Calculated properties

Formula & Space group & System & Functional & Volume [Å³ per atom] & lab value \\
\hline
zinc aluminate spinel & Fd$\bar{3}$m, no. 227 & - & r2SCAN+D3(BJ) & 9.3 & volume 9.46 Å³/atom (diffraction) \\
Al1 Fe3 O6 & R3, no. 146 & - & GGA-PBEsol & 9.4 & - \\
Ge1 Sn3 & P2/m, no. 10 & - & PET-OMAD-S (machine-learned potential) & 31.7 & - \\
Al7 Co1 Ti4 & Imm2, no. 44 & - & AM05 & 15.0 & - \\
In2AlAsSb2 & P3m1 & +1% biaxial strain in the (0001) plane & r2SCAN+rVV10 & 31.1 & - \\
Cd2HgS2Te & P3m1 & - & PET-OMAD-S (machine-learned potential) & 27.8 & - \\
half-Heusler ZrPtSn & - & - & r²SCAN & 21.6 & - \\
Ga1 N3 Y2 & P3m1, no. 156 & - & PET-OMAD-S (machine-learned potential) & 15.7 & - \\
Bi1 Li2 Nb1 O6 & R3, no. 146 & R3 order with 46% unlike pairs & MACE-MPA-0+D3(BJ) (machine-learned potential) & 12.0 & - \\
Al1 As2 Ga2 P1 & I$\bar{4}$m2, no. 119 & -2.4% biaxial strain in the (100) plane & GGA-PBEsol & 21.2 & - \\
Co6 Ge4 Hf1 Si2 & P$\bar{6}$m2, no. 187 & -2% biaxial strain in the (11-20) plane & MACE-MPA-0 (machine-learned potential) & 12.6 & - \\
C1 Hf1 N1 Zr1 & P4/mmm, no. 123 & - & AM05 & 12.0 & - \\
Sc3AlN4 & P21/m & -1.2% biaxial strain in the (001) plane & PET-MAD-S 1.6 (machine-learned potential) & 10.3 & - \\
Bi2RuFeO6 & R3 & -3.6% biaxial strain in the (0001) plane & GGA-PBEsol & 12.0 & - \\
Ca1 Hf1 O6 Pb1 Ti1 & I$\bar{4}$, no. 82 & - & PBEsol+U & 12.5 & - \\
Ge1 O6 Si2 & C2, no. 5 & - & GGA-PBE & 13.2 & - \\
Hg1 Li1 Sb2 Sn1 & P$\bar{4}$m2, no. 115 & - & GGA-PBE & 31.6 & - \\
zinc-blende GaAs & F-43m & - & GFN1-xTB (tight binding) & 24.1 & volume 22.59 Å³/atom (diffraction) \\
La1 O6 Pb2 Ta1 & Pmm2, no. 25 & - & SevenNet-0 (machine-learned potential) & 18.1 & - \\
Cd2 S1 Te1 & P4/mmm, no. 123 & - & PET-OMAD-S (machine-learned potential) & 23.6 & - \\
Ge1 Si5 W3 & Cm, no. 8 & -3% biaxial strain in the (010) plane & GGA-PBEsol & 13.0 & - \\
C5 Si4 Sn1 & Imm2, no. 44 & -3% biaxial strain in the (001) plane & GFN1-xTB (tight binding) & 11.2 & - \\
C15 MgCu$_{2}$ & - & -1.5% biaxial strain in the (111) plane & PET-OMAD-S (machine-learned potential) & 13.6 & unstrained MgCu2 (Fd-3m): volume 14.42 Å³/atom (diffraction) \\
C2 Ta1 W1 & P4/mmm, no. 123 & +1.2% biaxial strain in the (001) plane & GGA-PBEsol & 10.8 & - \\
Mg2 N4 Si1 Sn1 & I$\bar{4}$, no. 82 & -0.75% biaxial strain in the (100) plane & GGA-PBE & 12.4 & - \\
Hg4 S1 Se3 & P3m1, no. 156 & - & AM05 & 27.8 & - \\
Bi1 O3 Sc1 & P6$_{3}$/mmc, no. 194 & - & GGA-PBEsol & 15.0 & Bi1 O3 Sc1 (C2): volume 13.73 Å³/atom (diffraction) \\
Hf1 Se4 V1 & P$\bar{3}$m1, no. 164 & - & PBE+D3(BJ) & 21.5 & - \\
Ti3Se4Te2 & P-3m1 & - & rev-vdW-DF2 & 23.4 & - \\
CsCl-type ruthenium monosilicide & - & +2% biaxial strain in the (001) plane & GGA-PBE & 13.0 & - \\
Ge1 Ta1 & F$\bar{4}$3m, no. 216 & - & GGA-PBEsol & 24.3 & - \\
Ir1 Pd1 Pt2 Si4 & Pm, no. 6 & +2% biaxial strain in the (001) plane & GGA-PBE & 15.4 & - \\